Calculated properties

Formula, Symmetry, Case, Functional, Remark, Result, experimental value
Zr3Pt4Sb4, "I-42m, No. 121", -, HISS, -, computed minimum vertical band gap 1.990 eV, -
Ba3Al2MoO9, "P-3m1, No. 164", under 4 GPa pressure, DFT-HSE06, -, computed minimum vertical band gap 3.215 eV, -
Sn2STe3, "Cm, No. 8", -, HSE06+D3(BJ), doubtful: the gap is so narrow that the bands may be crossed or inverted, computed minimum vertical band gap 0.636 eV, -
GaAl2BAs4, "Pmm2, No. 25", at the lattice parameters of GaAl2BP4, SOGGA11-X, -, computed minimum vertical band gap 3.107 eV, -
Nb4Rh4Ga2BiSb, "I-4, No. 82", -, DFT-HSE06, -, computed minimum vertical band gap 0.986 eV, -
Sc3Al2N5, "R-3m, No. 166", +2% isotropic strain within the (0001) plane, DFT-HSE06, -, computed minimum vertical band gap 2.886 eV; strain energy 13.99 meV/atom; half-trace of the in-plane stress tensor (compression negative) 10.77 GPa, -
NaTl2InBr4, "P2/m, No. 10", -, DD-r2SCANH, -, computed minimum vertical band gap 2.829 eV, -
Cs2Hg3Pb2S8, P-1, -, LDA (VWN), -, computed minimum vertical band gap 1.077 eV, -
Rb2Li2TeSe, "Imma, No. 74", uniaxial strain ε = +1% along [001], DFT-HSE06, -, computed minimum vertical band gap 3.064 eV; strain energy 0.197 meV/atom; σ_uniaxial (tensile > 0) 0.209 GPa, -
SnGeSb2Se5, "R3m, No. 160", -, DFT-HSE06, -, computed minimum vertical band gap 0.204 eV, -
4H-Ge, -, initially P63/mmc, DFT-HSE06, -, computed minimum vertical band gap 0.631 eV, -
Na2Pb2S3, "C2/m, No. 12", uniaxial strain ε = +0.75% along [001], DFT-r2SCAN, -, computed minimum vertical band gap 1.673 eV, -
half-Heusler ZrNiGe, "F-43m, No. 216", "+3% biaxial strain in (001), no Poisson relaxation", DFT-HSE06, -, computed minimum vertical band gap 1.336 eV; strain energy 30.67 meV/atom; half-trace of the in-plane stress tensor (compression negative) 9.257 GPa, -
In2AlGaSe4, I-42m, on the lattice of In2AlGaTe4, rSCAN, -, computed minimum vertical band gap 0.582 eV, -
Mg2GeSiP4, "I-4, No. 82", at the lattice parameters of Mg2SnSiP4, DFT-HSE06, -, computed minimum vertical band gap 2.372 eV, -
Pb2Ge2STe3, "R3m, No. 160", +1.2% isotropic strain within the (0001) plane, RS-DDH, -, computed minimum vertical band gap 1.015 eV, -
scheelite-type LuVO4, I41/a, "+2.4% biaxial strain in the (110) plane, other dimensions held", DFT-HSE06, -, computed minimum vertical band gap 4.095 eV, unstrained LuVO4 (I41/amd): band gap = 3.76 eV (optical absorption)
TiSe2Br2, "C2/m, No. 12", at the lattice parameters of ZrSe2Br2, HSE06+D3, -, computed minimum vertical band gap 1.812 eV, -
2H-AgAlO2, -, "+1.5% biaxial strain in (11-20), no Poisson relaxation", M06-2X, -, computed minimum vertical band gap 7.364 eV, -
Hf2NbV5S12, P1, -, DD-r2SCANH+SOC, -, computed minimum vertical band gap 1.150 eV, -
MgZn2SSe2, Immm, -, DFT-r2SCAN, -, computed minimum vertical band gap 0.581 eV, -
Mg3Sb2, "P-3m1, No. 164", -, TASK, -, computed minimum vertical band gap 2.828 eV, -
In4GaP4As, "I-4m2, No. 119", under 0.5 GPa pressure, DFT-r2SCAN, -, computed minimum vertical band gap 0.919 eV, -
HfTiO4, "P2_1/m, No. 11", -, DD-r2SCANH, -, computed minimum vertical band gap 4.782 eV, -